DFT results

Compound; Symmetry; System; measured; Functional; Remark; Result
W2IrNi; Pmmm, #47; -; -; DFT-LDA; -; energy of formation -0.13 eV per atom
Pb4HgS3Se2; I4mm, #107; -; -; GGA-PBEsol; -; volume 25.7 Å³ per atom
ordered Mg0.4Zn0.2Cd0.4S0.4Te0.6; Cm, #8; -; -; GGA-PBEsol; -; energy of formation -0.67 eV per atom
CaZn3O4; R-3m, #166; -; -; GGA-PBEsol; without LO-TO splitting; top optical phonon 540 cm⁻¹
Mg2Ga2PN; Imma, #74; -; -; r2SCAN meta-GGA; -; energy of formation -0.37 eV per atom
HfNb3Ta4Ge4; Amm2, #38; -; -; r2SCAN meta-GGA; -; "density of states within about 0.4 eV of the Fermi level 0.452 states/eV per atom; highest zone-centre vibration of the computed cell 271.1 cm⁻¹"
CrNiO3; R-3, #148; -; -; MS1; -; net moment 0.00 μB per atom
AgAl2O3I; Cm; -; -; r2SCAN meta-GGA; -; volume 16.0 Å³ per atom
Rh2CuSn; P4/mmm, #123; -; -; GGA-PBEsol; -; "density of states within about 0.2 eV of the Fermi level 0.636 states/eV per atom; mean Fermi velocity 2.712 10⁵ m/s; shear modulus (Hill average) 65.45 GPa; Young's modulus (Hill average) 177.2 GPa; elastic constant C11 320.0 GPa; elastic constant C12 97.78 GPa"
rock-salt ScSe; Fm-3m; -0.75% biaxial strain in the (110) plane; -; r2SCAN meta-GGA; -; lowest optical phonon at the zone centre (negative if imaginary) 238.1 cm⁻¹
GeSe2; P6_3mc, #186; -1.5% biaxial strain in the (0001) plane; unstrained GeSe2 (amorphous): density 4.16 g/cm³ (293 K); r2SCAN+rVV10; -; "lattice constant a 3.543 Å; lattice constant c 12.40 Å; density 5.680 g/cm³; mean distance to the nearest neighbour 2.540 Å; shortest distance from Se to its first shell of neighbours 2.539 Å; longest distance from Se to its first shell of neighbours 2.541 Å"
Al2N; R-3m, #166; -; -; r2SCAN+D3(BJ); -; "density 3.507 g/cm³; mean distance to the nearest neighbour 2.037 Å; lattice constant a 2.872 Å; lattice constant c 27.02 Å; mean distance from the Al site to its 3 nearest neighbours 2.037 Å"
Au4SnIn; Cmmm, #65; -; -; optB86b-vdW; doubtful: it includes the strain energy of another functional's geometry; energy of formation -0.12 eV per atom
ReIr3; P6_3/mmc, #194; -; -; mBEEF; doubtful; density of states within about 0.2 eV of the Fermi level 0.712 states/eV per atom
Rh2O3(II)-type Ga2O3; -; +2% uniaxial strain along [001]; unstrained Ga2O3 (β, C2/m): highest zone-centre phonon 763 cm⁻¹ (298 K, Ag(10), highest Raman-active mode); HSE06 hybrid DFT; without LO-TO splitting; top optical phonon 718 cm⁻¹
Ba4N2HI; R-3m, #166; -; -; HSE06 hybrid DFT; without LO-TO splitting; top optical phonon 714 cm⁻¹
MoAgGa2; P4/mmm, #123; -; -; PET-OMAD-S (machine-learned potential); -; lowest optical phonon at the zone centre (negative if imaginary) 119.8 cm⁻¹
ZrSn2S3Se3; P3m1, #156; -0.5% biaxial strain in the (0001) plane; -; DFT-LDA; -; "energy relative to the unstrained cell 0.560 meV/atom; mean in-plane stress, positive in tension -0.742 GPa"
Hg2Zn3Se4Te; R3m; -; -; DFT-LDA; -; calculated band gap 0.00 eV
Cr3Ge; Pm-3n; -; -; SG4; -; volume 11.6 Å³ per atom
ordered In0.2Al0.8P; R3m, #160; -; -; vdW-DF3-opt2; -; hole mass (harmonic mean over directions) 0.362 m_e
SnGeSi4; P3m1, #156; -; -; r2SCAN meta-GGA; -; energy of formation 0.11 eV per atom
ZnGa2SeSTe2; P1, #1; -; -; DD-PBE0; -; calculated smallest direct gap 2.033 eV
Mg2CdO3; P-3m1, #164; +1.6% biaxial strain in the (10-10) plane; -; GGA-PBEsol; without LO-TO splitting; top optical phonon 566 cm⁻¹
TiSi2C3; P3m1, #156; -; -; TM; -; energy of formation -0.18 eV per atom
K2PdC2; P-3m1, #164; -; optical gap 2.55 eV (at the absorption edge's inflection point, at an unstated temperature, by diffuse reflectance, on a powder); GW (G₀W₀@HSE06); -; calculated band gap 2.69 eV
BaO4I2; Ccce, #68; -; -; SOGGA; doubtful: it includes the strain energy of another functional's geometry; energy of formation -1.13 eV per atom
GaVO4; Cmcm, #63; -; -; GGA-PBEsol; doubtful; mean electron mass 2.89 electron masses
L10 PdCu; -; -; -; r2SCAN meta-GGA; doubtful; density of states within about 0.4 eV of the Fermi level 1.021 states/eV per atom
Ga2ScAsS3; Cm, #8; -; -; r2SCAN meta-GGA; -; mean electron mass 0.41 electron masses
CuHg2AlSe4; I-42m, #121; -; -; HSE06 hybrid DFT; -; calculated band gap 0.90 eV
AlB2N3; P3m1, #156; at 2.5 GPa; -; r2SCAN meta-GGA; without LO-TO splitting; top optical phonon 1184 cm⁻¹